Computed values

Within HSE06, ordered In0.25Ga0.75P0.5As0.5 in No. 156 (remark: doubtful: it includes the strain energy of another functional's geometry) is found to have a formation energy from the elements of -0.42 eV per atom. YTaO4 in P-4m2 (at 7.5 GPa) was studied in GGA-PBEsol, where its harmonic mean of the directional hole effective masses equals 1.310 m_e. Ti2CdI4 in No. 12 was studied in SOGGA, where its formation energy from the elements equals -0.71 eV per atom. Within GGA-PBEsol, IrTl2BiO8 in No. 65 is found to have a net magnetic moment μ of 0.10 Bohr magnetons per atom. Cs4RbCuSb2 in No. 166 (-1% uniaxial strain along [1-100]) was studied in GLLB-SC (remark: doubtful), where its harmonic mean of the directional hole effective masses equals 1.212 m_e. Within r²SCAN, ZnAl2SiN4 in No. 121 is found to have a calculated E_gap of 3.85 eV. Within MS1, SnPb2STe2 in C2/m (C2/m order) (remark: doubtful: it includes the strain energy of another functional's geometry) is found to have a total energy with respect to the Imm2-ordered phase of -0.971 meV per atom. CuGeSiP3 in No. 8 (-0.75% biaxial strain in the (100) plane) was studied in GGA-PBEsol, where its volume per atom equals 18.2 Å³ per atom. Within TPSS, Sc4In3N7 in No. 139 (I4/mmm order with 57% unlike pairs) (remark: doubtful: it includes the strain energy of another functional's geometry) is found to have a total energy with respect to the I4mm-ordered phase of 18.23 meV per atom. Hf3Ti3CN2 in No. 157 was studied in GGA-PBEsol, where its formation energy from the elements equals -1.11 eV per atom. TiMo2CrN4 in P3m1 was studied in LDA (remark: doubtful: it includes the strain energy of another functional's geometry), where its formation energy from the elements equals -1.09 eV per atom. InCdTiCl6 in No. 149 was studied in r²SCAN (remark: without LO-TO splitting), where its maximum zone-center phonon frequency (no LO-TO splitting) equals 302 cm^-1. Within PBEsol+D3, CdZn3O4 in R-3m (remark: doubtful) is found to have a harmonic mean of the directional hole effective masses of 0.751 m_e. Rb2VBr5 in No. 107 was studied in GGA-PBEsol, where its density of states within about 0.2 eV of the Fermi energy equals 0.830 states/eV per atom, its spin polarization near the Fermi level equals 100 % and its maximum site-projected spin moment equals 1.864 μB. Within GGA-PBEsol, ordered W0.75Mo0.25Ge0.5Si1.5 in No. 6 (+3% uniaxial strain along [010]) is found to have a volume per atom of 14.1 Å³ per atom. tetragonal InTe in I4/mcm (-1.6% biaxial strain in the (100) plane) was studied in BEEF-vdW, where its volume per atom equals 34.6 Å³ per atom. In the lab, unstrained InTe (Fm-3m) shows a volume of 29.22 Å³/atom (diffraction). face-centered cubic Ar (at 2 GPa) was studied in r²SCAN+rVV10, where its volume per atom equals 27.8 Å³ per atom. Within GGA-PBEsol, Ni3In in No. 194 (+3% biaxial strain in the (0001) plane) is found to have a net magnetic moment μ of 0.11 Bohr magnetons per atom. Within HSEsol, Pd3Cu2In2 in R-3m (+0.5% biaxial strain in the (0001) plane) is found to have a density of states within about 0.2 eV of the Fermi energy of 0.281 states/eV per atom, an E_strain of 0.696 meV per atom and an average in-plane stress (tensile positive) of 1.456 GPa. H4FeO2Br2 in C2/m was studied in GGA-PBEsol (remark: doubtful), where its calculated E_gap equals 0.00 eV. Within r²SCAN+D3(BJ), C2H8N4O3 in P21/c (at 1 GPa) (remark: doubtful) is found to have an electron effective mass m* of 2.36 m_e. Zn2SSe in R3m was studied in r²SCAN+D3(BJ) (remark: doubtful: it includes the strain energy of another functional's geometry), where its total energy with respect to the Cm structure equals -1.48 meV per atom. Within r²SCAN, Bi6TeO12 in No. 148 is found to have a unit-cell edge length a of 10.46 Å, a c-axis length of 9.354 Å, a ρ of 8.837 g/cc and a mean NN distance of 2.093 Å. Zr8In4Cd3Ga in No. 139 (-1.5% uniaxial strain along [001]) was studied in r²SCAN, where its density of states within about 0.4 eV of the Fermi energy equals 0.683 states/eV per atom, its E_strain equals 1.203 meV per atom and its uniaxial stress (tension positive) equals -1.213 GPa.